Computed values

RbV$_3$F$_9$ in P6/mmm, hexagonal by r2SCAN+U → states at the Fermi level 0.28 per eV per atom
Er$_5$Sb$_3$ in Pnma, orthorhombic by r2SCAN+rVV10 → reflectance (450 nm) 39 %, reflectance (550 nm) 37 %, reflectance (633 nm) 38 %, reflectance (650 nm) 38 %
CaCd$_4$ in Immm, orthorhombic by r²SCAN → states at the Fermi level 0.36 per eV per atom
HfTe in Pnma, orthorhombic by HSE → calculated band gap 0.00 eV
Cs$_2$SiTe$_2$Se in C2/m, monoclinic by r2SCAN+rVV10 → mean Bader charge (Cs) 0.79 e, mean Bader charge (Si) 1.45 e, mean Bader charge (Te) -0.91 e, mean Bader charge (Se) -1.20 e
γ-K$_2$CO$_3$ by r²SCAN → volume 15.5 Å³/atom; vs measured: volume 15.66 Å³/atom (diffraction)
Y$_6$ScIn$_2$ in C2/m, monoclinic by r²SCAN → nearest neighbours (Sc–In) 3.00 Å, nearest neighbours (Y–In) 3.26 Å
RhZn15 in P-6m2 by r²SCAN → electrons per atom (filled shells, Rh 4d) 8.9, band centre from the Fermi level (filled shells, Rh 4d) -2.43 eV, electrons per atom (filled shells, Zn 3d) 10, band centre from the Fermi level (filled shells, Zn 3d) -7.95 eV
RaCo(SO$_4$)$_2$ in P$\bar{1}$, triclinic by r2SCAN+U shifted to the HSE06 gap → refractive index at long wavelengths 1.64, electronic permittivity 2.70, refractive index at 589 nm 1.66, birefringence at long wavelengths 0.028, birefringence at 589 nm 0.029, Abbe number 70
YSc2AuC in P4/mmm by r²SCAN → interband ε2 (0.5 eV) 35, interband ε2 (0.75 eV) 20, interband ε2 (1 eV) 15, interband ε2 (1.25 eV) 13, interband ε2 (1.5 eV) 13, interband ε2 (2 eV) 14
BaGd$_2$S$_4$ in Pnma, orthorhombic by r2SCAN+rVV10 → net magnetic moment 0.00 μB/atom
La3Ga4Ge4 in Immm by r²SCAN → reflectance (450 nm) 51 %, reflectance (550 nm) 56 %, reflectance (633 nm) 60 %, reflectance (650 nm) 61 %